Calculated properties

1. Y₂Sc₃N₅ (yttrium scandium nitride) (C2/m), (100) in-plane biaxial strain of +3%: r2SCAN computed smallest valence-to-conduction band gap at the same k-point 1.120 eV
2. WRe₂SnTe₈ (tungsten rhenium tin telluride) (Pm): LDA N(E) within ~0.4 eV of E_F 0.632 states/eV per atom
3. GaAl7N8 (P3m1), -2.25% biaxial strain in the (0001) plane: PBE electron band mass 0.33 m0
4. intermetallic LiZrAu₂ (Fm3̄m), under 2 GPa: LAK computed band gap 0.00 eV
5. intermetallic Al₂Cu (I4/mmm), -1% uniaxial strain parallel to [100]: PET-MAD-S 1.6 (machine-learned potential) energy relative to the unstrained structure 0.561 meV per atom, uniaxial normal stress (compression negative) -1.305 GPa
6. SnZrS2Se2, sheet: r2SCAN ΔE_f -0.98 eV per atom
7. intermetallic PtCo₂Ni (P3m1), -0.8% uniaxial strain parallel to [11̄00]: PBE net magnetization 1.11 μB/atom
8. Fe (elemental iron) (I4/mmm): PBE atomic volume 10.9 A^3/atom [expt.: Fe (Im-3m): volume = 11.64 Å³/atom (10 K, diffraction)]
9. Ti₆NbN₇ (titanium niobium nitride) (R3̄m), -1.5% uniaxial strain parallel to [0001]: PBE length of lattice vector a 3.028 Å, cell length c 51.25 Å, mass per unit volume 5.852 g/cm3, ⟨d_NN⟩ 2.124 Å, shortest Ti–neighbor distance in the first coordination shell 2.109 Å, maximum distance from Ti to its first-shell neighbors 2.127 Å
10. PdGe (palladium monogermanide) (P2₁3): revTPSS (remark: doubtful: it includes the strain energy of another functional's geometry) ΔE_f -0.45 eV per atom
11. CsTlCl₃ (cesium thallium trichloride) (Fm3̄m): r2SCAN orientationally averaged effective hole mass (harmonic average) 0.613 m0
12. LiC (Immm), -1% biaxial strain in the (001) plane: PBE (remark: without LO-TO splitting) top zone-centre optical mode 1890 cm⁻¹ [expt.: unstrained LiC (Immm): highest zone-centre phonon = 1872 cm⁻¹ (powder, Raman at room temperature)]
13. CsSrFe₄As₄ (cesium strontium iron arsenide) (C2/m): SevenNet-l3i5 (machine-learned potential) Hill-averaged shear modulus G_H 24.87 GPa, VRH-averaged elastic modulus E 66.03 GPa, ν_H 0.327, polycrystalline longitudinal elastic wave velocity v_l 3.959 km s⁻¹, isotropic aggregate V_S 2.006 km s⁻¹, Debye temperature from elastic wave velocities 246.7 K
14. LaYGa2O6 (P4/mmm): r2SCAN lowest optical phonon frequency at Γ (imaginary shown as negative) -138.6 cm⁻¹
15. monoclinic tungsten diphosphide, +6.75% [010]/[001] shear strain: PBE N(E) within ~0.2 eV of E_F 0.255 states/eV per atom, energy relative to the unstrained structure 15.38 meV per atom, stress in shear 4.643 GPa
16. K4ZnP2 (R-3m), +4.5% shear strain between [0001] and [1-100]: MACE-MPA-0 (machine-learned potential) energy relative to the unstrained structure 1.217 meV per atom, stress in shear 0.259 GPa